DFT (LDA) run on 4H-NbSe2 (space group P-6m2), Te substituting for Se (site 1 of 4), 12.5% Te finished: DOS near EF (about ±0.4 eV) = 0.773 states/eV per atom
r2SCAN+rVV10 run on L21 GaNi2Sc finished: volume per atom = 13 Å³/atom [experiment: volume = 13.67 Å³/atom (diffraction)]